MgZnSeS (P1), -2.4% biaxial strain in the (001) plane
functional: PET-MAD-S 1.6 (machine-learned potential)
energy relative to the unstrained cell: 7.616 meV/atom
mean in-plane stress, positive in tension: -2.241 GPa

CsYTl2I6 (R3, No. 146)
functional: PBEsol
mean electronic relative permittivity: 4.297
long-wavelength refractive index (mean over directions): 2.073
birefringence (extraordinary less ordinary index): -0.023

WHfMo2S8 (P-6m2, No. 187), using the WTiMo2S8 cell parameters
functional: r2SCAN+D3(BJ)
density of states within about 0.4 eV of the Fermi level: 0.098 states/eV per atom

Ag2InGaSe4 (I-42m)
functional: HISS
calculated smallest direct gap: 1.193 eV
observed: AgGa0.5In0.5Se2 (alloy, I-42d): band gap 1.4 eV (optical transmission edge)

Ca2AgY (P4mm, No. 99), using the Ca2MgY cell parameters
functional: r2SCAN
resistivity from phonons at 300 K (in the basal plane): 49.78 μΩ cm
resistivity from phonons at 300 K (along c): 32.38 μΩ cm
electrons' mean free path at 300 K: 5.219 nm

ScCo2Sn (Fm-3m, No. 225), external pressure of 5 GPa
functional: PBEsol+DMFT
largest lasting moment of a d shell in the paramagnet: 0.462 μB
largest instantaneous moment of a d shell: 1.419 μB
mass enhancement of the quasiparticles: 1.977

RbHS (Cmcm), -2% biaxial strain in the (001) plane
functional: r2SCAN+D3(BJ)
lowest optical phonon at the zone centre (negative if imaginary): 52.30 cm⁻¹
mean electronic relative permittivity: 2.805
long-wavelength refractive index (mean over directions): 1.675

Ti4CoCuAl4 (Amm2, No. 38)
functional: LDA
formation energy: -0.4 eV/atom